{"formula": "Ta2O5", "sg": "#65", "case": "+5.4% shear strain between [100] and [010]", "xc": "r²SCAN", "remark": "without LO-TO splitting", "top zone-centre optical mode [cm⁻¹]": 859}
{"formula": "CsBrI2", "sg": "#166", "xc": "r²SCAN", "calculated minimum vertical band gap [eV]": 1.949}
{"formula": "CdHgZn2S4", "sg": "#156", "xc": "PBEsol", "Debye temperature from elastic constants [K]": 242.9}
{"formula": "Rb2LiAlF6", "sg": "P-3m1", "xc": "MGGAC", "calculated minimum vertical band gap [eV]": 8.570}
{"formula": "Y6C3Se2S", "sg": "#12", "case": "at 4.5 GPa", "xc": "HSE06", "remark": "without LO-TO splitting", "top zone-centre optical mode [cm⁻¹]": 485}
{"formula": "MoWTi2Si2Ge6", "sg": "#5", "xc": "r²SCAN+SOC", "near-Fermi-level density of states (DOS, window half-width ≈ 0.4 eV) [states/eV per atom]": 0.380}
{"formula": "R-Nb2O5", "sg": "#12", "xc": "HSE06", "calculated Eg [eV]": 3.73, "expt.": "Nb2O5 (phase not stated): band gap = 3.4 eV (n-type)"}
{"formula": "CoPt2NiAl4", "sg": "#65", "xc": "PBEsol", "Debye temperature from elastic constants [K]": 338.9}
{"formula": "LaAuO", "sg": "#129", "xc": "r²SCAN", "reciprocal of the direction-averaged inverse hole effective mass [m₀]": 0.546}
{"formula": "SnCl2", "sg": "#12", "case": "-1.2% biaxial strain in the (100) plane", "xc": "r²SCAN+rVV10", "cell parameter a [Å]": 12.54, "cell parameter along the b axis [Å]": 4.117, "unit-cell parameter c [Å]": 9.405, "crystallographic density Dx [g/cm³]": 3.893, "mean nearest-neighbor separation [Å]": 2.733, "minimum first-shell coordination distance d_min of Cl [Å]": 2.632, "expt.": "unstrained SnCl2 (orthorhombic, Pnma): density = 3.95 g/cm³ (298 K)"}
{"formula": "EuGe2-type BaSi2", "case": "-1.2% uniaxial strain along [0001]", "xc": "HSE06", "calculated Eg [eV]": 0.00, "expt.": "unstrained BaSi2 (orthorhombic): band gap = 1.3 eV (polycrystal, resistivity vs temperature)"}
{"formula": "SrYPt2Ga2", "sg": "P-3m1", "xc": "r²SCAN+SOC", "volume per atom [Å³ per atom]": 21.9}
{"formula": "NbMn", "sg": "Pm-3m", "xc": "PET-OMat-S (machine-learned potential)", "longitudinal wave speed cL in a polycrystal [km/s]": 6.189, "S-wave velocity of the polycrystalline material [km/s]": 3.217, "Debye temperature from elastic constants [K]": 439.7}
{"formula": "Mg2LuAs2", "sg": "P-3m1", "xc": "PBEsol", "volume per atom [Å³ per atom]": 21.2}
{"formula": "Ag2NiAl3", "sg": "#123", "xc": "mBEEF", "volume per atom [Å³ per atom]": 14.4}
{"formula": "Pb2ZnSe3", "sg": "#9", "case": "on the lattice of Cd2ZnSe3", "xc": "SevenNet-0 (machine-learned potential)", "remark": "without LO-TO splitting", "top zone-centre optical mode [cm⁻¹]": 229}
{"formula": "AgMgVSO3", "sg": "P1", "xc": "r²SCAN", "bulk elastic modulus [GPa]": 39}
{"formula": "anatase HfO2", "xc": "optB88-vdW", "remark": "without LO-TO splitting", "top zone-centre optical mode [cm⁻¹]": 655, "expt.": "HfO2 (P21/c): highest zone-centre phonon = 773 cm⁻¹ (Raman scattering)"}
{"formula": "Mn4InAl", "sg": "#65", "xc": "optB88-vdW", "near-Fermi-level density of states (DOS, window half-width ≈ 0.2 eV) [states/eV per atom]": 1.002}
{"formula": "Sn2Zn2S3Se", "sg": "#156", "xc": "LDA", "remark": "without LO-TO splitting", "top zone-centre optical mode [cm⁻¹]": 340}
{"formula": "ZnSiAs2", "sg": "#160", "xc": "PBEsol", "formation energy from the elements [eV per atom]": -0.08, "expt.": "ZnSiAs2 (I-42d): formation enthalpy = -92.9 kJ/mol"}
{"formula": "Sr2MgSb2", "sg": "#36", "case": "-2.4% uniaxial strain along [001]", "xc": "HSE06", "calculated minimum vertical band gap [eV]": 1.537, "ΔE vs. the undeformed cell [meV per atom]": 1.607, "uniaxial stress (+ tensile, − compressive) [GPa]": -0.606}
{"formula": "MoPtAl2", "sg": "#123", "case": "-1% biaxial strain in the (001) plane", "xc": "r²SCAN", "cell parameter a [Å]": 4.125, "unit-cell parameter c [Å]": 3.422, "crystallographic density Dx [g/cm³]": 9.837, "mean nearest-neighbor separation [Å]": 2.680, "minimum first-shell coordination distance d_min of Pt [Å]": 2.680, "longest center-to-vertex distance in the Pt coordination polyhedron [Å]": 3.422}
{"formula": "Tl2PdHgI6", "sg": "#12", "xc": "SevenNet-l3i5 (machine-learned potential)", "formation energy from the elements [eV per atom]": -0.53}